First-principles data

[r2SCAN+SOC] Ag3Zn5 (Cmmm): DOS near EF (about ±0.2 eV) = 0.242 states/eV per atom
[DFT-PBEsol] ordered Mg₀.₅Cd₀.₂₅Zn₀.₂₅O (I-42m): formation energy from the elements = -1.9 eV per atom
[DFT-r2SCAN] Ba2AuIn3 (Cm), +3% biaxial strain in the (001) plane: lowest zone-centre optic mode frequency (negative when imaginary) = 25.06 cm⁻¹
[DFT-r2SCAN] MgCd₂Te₃ (Cmc2₁), -0.75% uniaxial strain along [001]: lattice parameter a = 13.86 Å, length of lattice vector b = 8.002 Å, lattice constant c = 7.502 Å, density = 5.045 g/cm³, mean nearest-neighbour (NN) spacing = 2.808 Å, minimum first-shell distance around Mg = 2.792 Å
[DFT-PBEsol] VSe (P6₃/mmc), -2.4% biaxial strain in the (0001) plane (remark: not the ground state): atomic volume = 16 Å³/atom; vs measured: unstrained VSe (P63/mmc): volume = 16.59 Å³/atom (diffraction)
[DFT-HSE06] Pb4Bi (P-3m1): atomic volume = 31 Å³/atom
[rVV10] HfW₂O₈ (P-3m1) (remark: doubtful: it relaxed to a cell whose proportions differ from the given one's by over 8%): lowest zone-centre optic mode frequency (negative when imaginary) = 27.54 cm⁻¹
[PET-OMat-S (machine-learned potential)] ordered NaMgAs₀.₅Sb₀.₅ (P4mm): elastic constant C44 = 14.51 GPa, Poisson's ratio from the Hill-averaged bulk and shear moduli = 0.257, isotropic aggregate VP = 4.089 km/s, polycrystalline shear wave velocity = 2.337 km/s, θD from elastic constants = 262.1 K
[SevenNet-0 (machine-learned potential)] ordered Sr₂.₅Ca₀.₅Ag₂Zn (C2/m), at 2 GPa (remark: without LO-TO splitting): highest phonon wavenumber at q = 0 (without LO–TO splitting) = 142 cm⁻¹
[DFT-PBEsol] HfMoP (P-62m): bulk resistivity at room temperature = 44 μΩ-cm
[DFT-PBEsol] Sc₂ZrN₃ (I4/mmm): atomic volume = 11 Å³/atom
[DFT-HSE06] BaCuP (P6₃/mmc) (remark: doubtful): calculated VBM–CBM gap = 0.3 eV